1. TlScO3 (space group R-3): HSE calculated least direct gap 3.33 eV, calculated band gap with spin-orbit coupling 3.15 eV, density 7.69 g/cm³, energy above competing phases 48 meV/atom
2. (H$_2$S)(As$_4$S$_4$) (space group #2), no spin: r2SCAN+rVV10 calculated least direct gap 2.21 eV
3. LiMgInTe$_3$ (space group #9): HSE calculated least direct gap 2.53 eV, calculated band gap with spin-orbit coupling 2.19 eV
4. GaAlS$_2$ (space group #160): HSE calculated least direct gap 3.29 eV, calculated band gap with spin-orbit coupling 2.11 eV
5. IrN4F2 (space group I41/a): HSE calculated least direct gap 3.23 eV
6. ZnRe2N4 (space group Pnnm): HSE calculated least direct gap 2.68 eV, calculated band gap with spin-orbit coupling 1.04 eV
7. Cu4TiS4 (space group R3m): HSE calculated least direct gap 2.00 eV, density 4.26 g/cm³, energy above competing phases -59 meV/atom
8. Ag$_2$HgGeS$_4$ (space group #121): HSE calculated least direct gap 1.22 eV, calculated band gap with spin-orbit coupling 1.21 eV
9. ScRhTe (space group F-43m): HSE calculated least direct gap 1.07 eV
10. RbReO$_4$ (space group #60): HSE calculated least direct gap 5.82 eV
11. SrRu2O6 (space group P-31m): HSE calculated least direct gap 2.48 eV [measured: band gap = 0.4 eV (single crystal, 10 K, Ru L3 RIXS)]
12. Ga$_7$P$_7$H$_3$Cl$_3$ (space group #12): HSE calculated least direct gap 2.67 eV, calculated band gap with spin-orbit coupling 2.50 eV
13. Zr$_2$GeSeS$_4$ (space group #160): HSE calculated least direct gap 1.33 eV, calculated band gap with spin-orbit coupling 0.62 eV
14. MoO2 (space group Pnma): HSE calculated least direct gap 0.94 eV
15. Mg$_2$SeS (space group #62): SCAN calculated least direct gap 3.33 eV
16. Ca$_9$As$_2$S$_6$ (space group #62): HSE calculated least direct gap 1.51 eV, calculated band gap with spin-orbit coupling 1.47 eV
17. Ca$_3$FeAlSi$_3$O$_{12}$ (space group #206): r2SCAN+U calculated least direct gap 3.02 eV
18. YScS$_3$ (space group #62): HSE calculated least direct gap 2.95 eV, calculated band gap with spin-orbit coupling 2.75 eV
19. Tl$_4$Al$_2$SiTe$_2$S$_5$ (space group #2): HSE calculated least direct gap 1.28 eV, calculated band gap with spin-orbit coupling 1.03 eV
20. WPN (space group Pnma): HSE calculated least direct gap 1.32 eV, calculated band gap with spin-orbit coupling 0.52 eV, density 10.37 g/cm³, energy above competing phases 75 meV/atom
21. Si$_9$O$_4$N$_6$ (space group #4): HSE calculated least direct gap 2.63 eV
22. BeSiB$_2$N$_4$ (space group #31): r²SCAN calculated least direct gap 5.86 eV
23. CaTe2O7 (space group P212121): HSE calculated least direct gap 3.62 eV
24. Na$_2$ZnNiO$_4$ (space group #13): HSE calculated least direct gap 2.65 eV
25. Zn8In7AlS16Cl8 (space group P2): HSE calculated least direct gap 2.90 eV, calculated band gap with spin-orbit coupling 2.88 eV, density 3.58 g/cm³, energy above competing phases 29 meV/atom
26. ZnGaPS (space group #31): HSE calculated least direct gap 2.75 eV, calculated band gap with spin-orbit coupling 2.71 eV
27. Tl$_4$In$_3$AlS$_8$ (space group #9): HSE calculated least direct gap 2.51 eV
28. Al$_2$OSe$_2$ (space group #166): HSE calculated least direct gap 4.29 eV, calculated band gap with spin-orbit coupling 4.15 eV
29. Cu$_2$Mo$_4$O$_{13}$ (space group #2): HSE calculated least direct gap 1.49 eV
30. Cs$_2$Li$_2$SeS (space group #12): HSE calculated least direct gap 3.37 eV, density 3.52 g/cm³
31. Ba6Ti5OS15 (space group C2221): HSE calculated least direct gap 1.50 eV, calculated band gap with spin-orbit coupling 1.49 eV
32. Mn$_2$GaCrS$_4$ (space group #164): HSE calculated least direct gap 1.70 eV